Formula  Symmetry  System  Functional  Remark  Result  experiment
cubic BaPtGa  No. 198  (001) facet, 3.4 Å thick film  r2SCAN+rVV10+SOC  doubtful  electronic DOS in a window of about ±0.2 eV centered on the Fermi energy 0.698 states/eV per atom  -
cubic Au₂Al  No. 225  (110) facet, 17.0 Å thick film  DFT (LDA)  -  electronic DOS in a window of about ±0.2 eV centered on the Fermi energy 0.354 states/eV per atom  -
SrAu2Ga2Sn  P-3m1  (11-20) surface, 9.0 Å film  DFT-PBEsol  -  electronic DOS in a window of about ±0.2 eV centered on the Fermi energy 0.434 states/eV per atom  -
monoclinic CsBiN  No. 12  (110) facet, 9.2 Å thick film  vdW-DF3-opt2  doubtful  electronic DOS in a window of about ±0.2 eV centered on the Fermi energy 0.391 states/eV per atom  -
tetragonal Ru₅Pt₄  No. 139  -  optB88-vdW  -  electronic DOS in a window of about ±0.2 eV centered on the Fermi energy 0.921 states/eV per atom  -
cubic MgScRhPt  No. 216  (110) facet, 6.7 Å thick film  DFT-PBEsol  -  electronic DOS in a window of about ±0.2 eV centered on the Fermi energy 0.453 states/eV per atom  -
tetragonal MnCo₃Al₄  No. 123  -  DFT-HSE06  -  electronic DOS in a window of about ±0.2 eV centered on the Fermi energy 0.203 states/eV per atom; spin polarisation in the vicinity of the Fermi level -4.93 %; largest local spin magnetic moment μ_spin 3.291 μ_B  -
Pd2CuSn4  R-3m  (10-11) surface, 11.0 Å film  SOGGA  doubtful  electronic DOS in a window of about ±0.2 eV centered on the Fermi energy 0.349 states/eV per atom  -
Zr₂PdNi₂  -  (100)-oriented slab, slab thickness of about 10 Å, indexed in the ordered cell, Ni atoms nearest the surface replaced with Au  DFT-r2SCAN  -  electronic DOS in a window of about ±0.2 eV centered on the Fermi energy 0.716 states/eV per atom  -
TmMn2Ge2  I4/mmm  -  DFT-PBEsol  -  electronic DOS in a window of about ±0.2 eV centered on the Fermi energy 2.440 states/eV per atom; spin polarisation in the vicinity of the Fermi level -80.67 %; largest local spin magnetic moment μ_spin 2.030 μ_B  ordered moment = 6.63 μB (polycrystal, for Tm, 2 K, neutron powder diffraction)
tetragonal Ta₂Ru₃IrAl₂  No. 99  (110) facet, 10.8 Å thick film  BLYP  -  electronic DOS in a window of about ±0.2 eV centered on the Fermi energy 0.359 states/eV per atom  -
orthorhombic NbW₄Mo  No. 35  (100) facet, 9.5 Å thick film  DFT-HSE06  -  electronic DOS in a window of about ±0.2 eV centered on the Fermi energy 0.572 states/eV per atom  -
tetragonal La₅CS₄  No. 87  (110) facet, 12.9 Å thick film  vdW-DF2  -  electronic DOS in a window of about ±0.2 eV centered on the Fermi energy 0.631 states/eV per atom  -
LaIrNi2  R3m  (11-20) surface, 8.4 Å film  HISS+SOC  -  electronic DOS in a window of about ±0.2 eV centered on the Fermi energy 0.323 states/eV per atom  -
monoclinic AgCuAl  No. 11  (001) facet, 8.2 Å thick film  DFT-r2SCAN  -  electronic DOS in a window of about ±0.2 eV centered on the Fermi energy 0.272 states/eV per atom  -
Ta5S8  C2/m  sheet, 1 layer  rev-vdW-DF2  -  electronic DOS in a window of about ±0.2 eV centered on the Fermi energy 0.290 states/eV per atom  -
La3ZnIn2  P4/mmm  (110) surface, 5.3 Å film  r2SCAN+SOC  doubtful  electronic DOS in a window of about ±0.2 eV centered on the Fermi energy 0.918 states/eV per atom  -
hexagonal Mg₄IrPtSi₂  No. 187  -  DFT (LDA)  -  electronic DOS in a window of about ±0.2 eV centered on the Fermi energy 0.156 states/eV per atom  -
hexagonal Y₂ZrIr₃  No. 194  (101̄0) facet, 9.8 Å thick film  HSEsol  -  electronic DOS in a window of about ±0.2 eV centered on the Fermi energy 0.536 states/eV per atom  -
tetragonal VCr₄Al  No. 123  (101) facet, 10.9 Å thick film  DFT-r2SCAN  doubtful  electronic DOS in a window of about ±0.2 eV centered on the Fermi energy 0.631 states/eV per atom; spin polarisation in the vicinity of the Fermi level 9.36 %; largest local spin magnetic moment μ_spin 2.885 μ_B  -
orthorhombic Fe₂Pt₃  No. 43  (100) facet, 6.9 Å thick film  DFT-HSE06  -  electronic DOS in a window of about ±0.2 eV centered on the Fermi energy 0.259 states/eV per atom; spin polarisation in the vicinity of the Fermi level -25.19 %; largest local spin magnetic moment μ_spin 3.705 μ_B  -
trigonal HfZrNbS₆  No. 149  ultrathin sheet, 1-layer slab  rVV10  -  electronic DOS in a window of about ±0.2 eV centered on the Fermi energy 0.544 states/eV per atom  -
rhombohedral MnFe₄  No. 166  (0001) facet, 8.0 Å thick film  DFT-HSE06  -  electronic DOS in a window of about ±0.2 eV centered on the Fermi energy 0.414 states/eV per atom; spin polarisation in the vicinity of the Fermi level -34.46 %; largest local spin magnetic moment μ_spin 3.610 μ_B  -
trigonal SrMgZn₂Si₂  No. 164  (112̄0) facet, 8.4 Å thick film  DFT-r2SCAN  -  electronic DOS in a window of about ±0.2 eV centered on the Fermi energy 0.073 states/eV per atom  -
Sc5CO5  C2/m  (100) surface, 4.7 Å film  DFT-HSE06  -  electronic DOS in a window of about ±0.2 eV centered on the Fermi energy 0.168 states/eV per atom  -
orthorhombic Hf₂ZrCoCu₂Al₃  No. 38  -  DFT-r2SCAN  -  electronic DOS in a window of about ±0.2 eV centered on the Fermi energy 0.648 states/eV per atom  -
YbAu2Si2  I4/mmm  -  r2SCAN+SOC  doubtful  electronic DOS in a window of about ±0.2 eV centered on the Fermi energy 1.712 states/eV per atom  -
Au2PdSn  I-4m2  -  OFR2  -  electronic DOS in a window of about ±0.2 eV centered on the Fermi energy 0.450 states/eV per atom; average Fermi velocity 6.986 10⁵ m/s  -
orthorhombic Hf₂ZrCN₂  No. 71  (100) facet, 9.7 Å thick film  optPBE-vdW  -  electronic DOS in a window of about ±0.2 eV centered on the Fermi energy 0.445 states/eV per atom  -
tetragonal ordered Hf₀.₈Ti₀.₂N  No. 87  (110) facet, 10.0 Å thick film  r2SCAN+D3(BJ)  -  electronic DOS in a window of about ±0.2 eV centered on the Fermi energy 0.395 states/eV per atom  -
Pd₈Cu  -  (110)-oriented slab, t_film ≈ 12 Å, surface ∥ parent {100}_cubic, outermost Pd → Au  DFT-HSE06  -  electronic DOS in a window of about ±0.2 eV centered on the Fermi energy 0.574 states/eV per atom  -
tetragonal ZrV₂B₂  No. 139  -  PBEsol+SOC  -  electronic DOS in a window of about ±0.2 eV centered on the Fermi energy 0.506 states/eV per atom  -